DFT results

Task: estimate the vdW-DF2 result for Rh2Si (Pnma).
Answer: lattice constant a 5.870 Å, lattice constant b 4.039 Å and lattice constant c 7.429 Å
Measurements on it find a = 5.41, b = 3.93, c = 7.38 Å (X-ray diffraction, on the paper's own axes).

Task: estimate the SCAN result for wurtzite beryllium oxide (P6₃mc, #186).
Answer: lattice constant a 2.687 Å and lattice constant c 4.366 Å
Experiment gives it a = 2.698 Å.

Q: What does DFT-HSE06 give for Ba3MgTa2O9 (P-3m1) (on the r2SCAN structure)?
A: The calculated band gap is 4.88 eV.

Q: What does rev-vdW-DF2 give for indium nitride?
A: The isotropic shear modulus is 52.5 GPa, the isotropic Young's modulus is 138 GPa, the isotropic Poisson's ratio is 0.318, the elastic constant C11 is 204 GPa, the elastic constant C12 is 98.5 GPa and the elastic constant C13 is 81.0 GPa.
As measured, InN (P63mc) has a C12 of 104 GPa (298 K). As measured, InN (P63mc) has a C11 of 225 GPa (film, grazing-incidence inelastic x-ray scattering) and a C13 of 108 GPa (film, grazing-incidence inelastic x-ray scattering).

Q: What does vdW-DF3-opt2 give for CrB (Cmcm)?
A: The lattice constant a is 2.911 Å, the lattice constant b is 7.808 Å and the lattice constant c is 2.902 Å.
As measured, it has a = 2.972, b = 7.865, c = 2.93 Å (powder, X-ray diffraction, on the paper's own axes).

Task: estimate the HISS result for KAg₂SbS₄ (I4̄2m, #121) (on the r2SCAN+rVV10 structure).
Answer: calculated band gap 1.79 eV

Q: What does RPA give for Li2O (Fm-3m) (on the r2SCAN structure)?
A: The formation energy is -2.05 eV/atom.
As measured, Li2O (Fm-3m) has a formation enthalpy of -597.9 kJ/mol (cubic, 298.15 K).

Q: What does B3LYP give for α-Sb₅O₇I?
A: The calculated band gap is 3.91 eV.
When Sb5O7I (P21/c) is measured, the optical gap is 3.3 eV (2MC, single crystal, 298 K, optical absorption edge).